Computed values

Calculations on AgRbBr2 (space group Cmcm, orthorhombic) with r²SCAN+rVV10 yield a mean atomic volume of 30.6 Å³/atom.
With r2SCAN, we obtain for Zn2KAs2 (space group P-3m1, trigonal) a mean atomic volume of 23.4 Å³/atom.
Calculations on Ba2CrP2 (space group Ibam) with r2SCAN yield a mean atomic volume of 28.7 Å³/atom.
Calculations on Li2Zr2As3 (space group R-3m) (no spin) with r2SCAN yield a mean atomic volume of 19.0 Å³/atom.
Calculations on CsBaFe4As4 (space group P4/mmm) with r2SCAN yield a mean atomic volume of 22.9 Å³/atom.
Calculations on NiBaN (space group Cmcm, orthorhombic) with r2SCAN yield a mean atomic volume of 20.8 Å³/atom. As measured, NiBaN (Pnma) has a volume of 19.89 Å³/atom (diffraction).
Calculations on Hg2GeSe4 (space group I-42m, tetragonal) with HSEsol yield a mean atomic volume of 27.6 Å³/atom. Experimentally, Hg2GeSe4 (I-4) has a volume of 25.93 Å³/atom (diffraction).
With r²SCAN+rVV10, we obtain for ZnNa2GeO4 (space group I-4, tetragonal) a mean atomic volume of 12.8 Å³/atom. Experiment gives ZnNa2GeO4 (Pc) a volume of 13.26 Å³/atom (diffraction).
With r²SCAN+U, we obtain for In2FeLi3O6 (space group C2/m, monoclinic) a mean atomic volume of 10.3 Å³/atom.
With PBE, we obtain for Y3Au3Sb4 (space group I-43d) a mean atomic volume of 24.6 Å³/atom. Measurements on it find a volume of 23.66 Å³/atom (diffraction).
With PBE, we obtain for InCuI4 (space group I-4, tetragonal) a mean atomic volume of 44.7 Å³/atom.
With r2SCAN, we obtain for Be2V3 (space group P4/mbm, tetragonal) a mean atomic volume of 11.4 Å³/atom.
With PBE0, we obtain for BaWO4 (space group P4/nbm) a mean atomic volume of 16.9 Å³/atom.
With PBE, we obtain for ZrNi2Al3 (space group P6/mmm) a mean atomic volume of 14.9 Å³/atom.
Calculations on GdBiAl2O6 (space group R3) with r2SCAN yield a mean atomic volume of 10.6 Å³/atom.
With r2SCAN, we obtain for CaRhSi (space group P4/nmm) a mean atomic volume of 19.6 Å³/atom.
Calculations on GdBaRbH6 (space group P21, monoclinic) with r2SCAN yield a mean atomic volume of 15.9 Å³/atom.
With r2SCAN, we obtain for GaCo2Mn5 (space group Pmn21, orthorhombic) a mean atomic volume of 13.1 Å³/atom.
Calculations on GdO2H (space group R-3m, rhombohedral) with PBE yield a mean atomic volume of 12.9 Å³/atom.
With r²SCAN+U, we obtain for beta-Fe2O5P a mean atomic volume of 11.3 Å³/atom. In the lab, it shows a volume of 11.08 Å³/atom (293 K, diffraction).
With r²SCANh, we obtain for GaPbLiF6 (space group P312, trigonal) a mean atomic volume of 13.4 Å³/atom.
With r²SCAN+rVV10, we obtain for Bi2TiO5 (space group I4mm) a mean atomic volume of 16.8 Å³/atom.
With r²SCAN+U, we obtain for FeCs3O4 (space group Cmm2, orthorhombic) a mean atomic volume of 46.2 Å³/atom.
With r2SCAN, we obtain for GdPaPt2 (space group P21/m) a mean atomic volume of 22.5 Å³/atom.
With r2SCAN, we obtain for CaAl3GeS5 (space group P-3m1) a mean atomic volume of 22.7 Å³/atom.
With r2SCAN, we obtain for CuAgSe (space group Cmcm, orthorhombic) a mean atomic volume of 20.9 Å³/atom. When CuAgSe (Pmmn) is measured, the volume is 17.57 Å³/atom (diffraction).
With r²SCAN+rVV10, we obtain for K8I7 (space group Fm-3m) a mean atomic volume of 45.7 Å³/atom.
Calculations on Mn3CAs (space group P-4m2) with r2SCAN yield a mean atomic volume of 13.5 Å³/atom.
With r2SCAN, we obtain for NaSbO3 (space group Cmcm, orthorhombic) a mean atomic volume of 11.8 Å³/atom. In experiments on NaSbO3 (R-3), the volume is 12.92 Å³/atom (diffraction).
Calculations on As2O3 (space group P21, monoclinic) with r²SCAN+D4 yield a mean atomic volume of 16.9 Å³/atom. When As2O3 (P21/c) is measured, the volume is 16.56 Å³/atom (diffraction).
With r²SCAN+U, we obtain for BiNiO3 (space group R3c) a mean atomic volume of 11.6 Å³/atom.
With r2SCAN, we obtain for RbSiON (space group Iba2, orthorhombic) a mean atomic volume of 14.9 Å³/atom.